* K2NiBr2Cl2 [I4/mmm]: r2SCAN linear response, Monte Carlo Néel temperature by linear response 219 K
* V4O5 [I4/m]: r2SCAN linear response, Monte Carlo Néel temperature by linear response 357 K
* Sc2MnFeSi2 [Pmc2_1], transition: Néel: r2SCAN linear response, Monte Carlo Néel temperature by linear response 444 K
* K2NiPdF6 [P4/mmm]: r2SCAN linear response, Monte Carlo Néel temperature by linear response 589 K
* NaNiF3 [Pnma]: r2SCAN linear response, Monte Carlo Néel temperature by linear response 171 K [lab value: Néel temperature = 149 K (orthorhombic distorted perovskite)]
* Sr2HfReO6 [Pmc2_1], transition: Néel: r2SCAN linear response, Monte Carlo Néel temperature by linear response 739 K
* La2Cu2O5 [Pbam]: r2SCAN linear response, Monte Carlo Néel temperature by linear response 245 K [lab value: Néel temperature = 120 K (by NMR and muon spin relaxation)]
* Ba2CrOsO6 [P-6m2], transition: Néel: r2SCAN linear response, Monte Carlo Néel temperature by linear response 591 K